CdZn3S4 (space group P3m1), +1% biaxial strain in the (0001) plane / PET-OMAD-S (machine-learned potential) / atomic volume 20.8 Å³/atom
C1 N1 Ti2 (space group No. 8) / PET-OMat-S (machine-learned potential) / atomic volume 9.9 Å³/atom
anti-ThCr2Si2-type Er₂BiO₂ (space group No. 139), pressure: 4 GPa / DFT-PBEsol / atomic volume 18.7 Å³/atom
Hf1 O8 Zr3 (space group No. 25), ε_[100] = -0.75%, uniaxial / DFT-PBEsol / atomic volume 11.0 Å³/atom
Al1 As3 Ga1 In1 (space group No. 44), ε_[010] = -1.5%, uniaxial / DFT-PBE / atomic volume 25.3 Å³/atom
α-tin(II) oxide (space group No. 129), ε_[001] = +0.8%, uniaxial / DFT (LDA) / atomic volume 16.4 Å³/atom [lab value: unstrained SnO (P4/nmm): volume = 18.13 Å³/atom (296 K, diffraction)]
boron nitride (space group No. 187) / rVV10 / atomic volume 9.1 Å³/atom [lab value: BN (F-43m): volume = 5.91 Å³/atom (diffraction)]
ZnSiN2 (space group P3m1), at 5 GPa / PET-OMat-S (machine-learned potential) / atomic volume 10.5 Å³/atom
Cd1 Hg1 S1 Te1 (space group No. 156), (0001) biaxial strain, ε = -0.5% / vdW-DF-C09 / atomic volume 29.8 Å³/atom
orthorhombic dicobalt silicide, in the ferromagnetic phase / DFT-PBE / atomic volume 10.6 Å³/atom [lab value: Co2Si (Pnma): volume = 10.89 Å³/atom (diffraction)]
Ga2 Nb1 Ni9 (space group No. 123), (001) biaxial strain, ε = +2% / DFT-PBEsol / atomic volume 11.4 Å³/atom
Ba1 O6 Sr1 Zr2 (space group No. 123), pressure: 3 GPa / DFT (LDA) / atomic volume 13.9 Å³/atom
Nb1 O6 Ru1 Sr2 (space group No. 123) / DFT-PBE / atomic volume 12.9 Å³/atom
B2 MnPd (space group Pm-3m) / DFT-r2SCAN / atomic volume 15.0 Å³/atom [lab value: volume = 15.63 Å³/atom (diffraction)]
Ta2TiCN2 (space group Pm) / DFT-r2SCAN / atomic volume 11.3 Å³/atom
LiCl (space group P63mc) / DFT-PBEsol / atomic volume 20.1 Å³/atom [lab value: LiCl (Fm-3m): volume = 17.00 Å³/atom (diffraction)]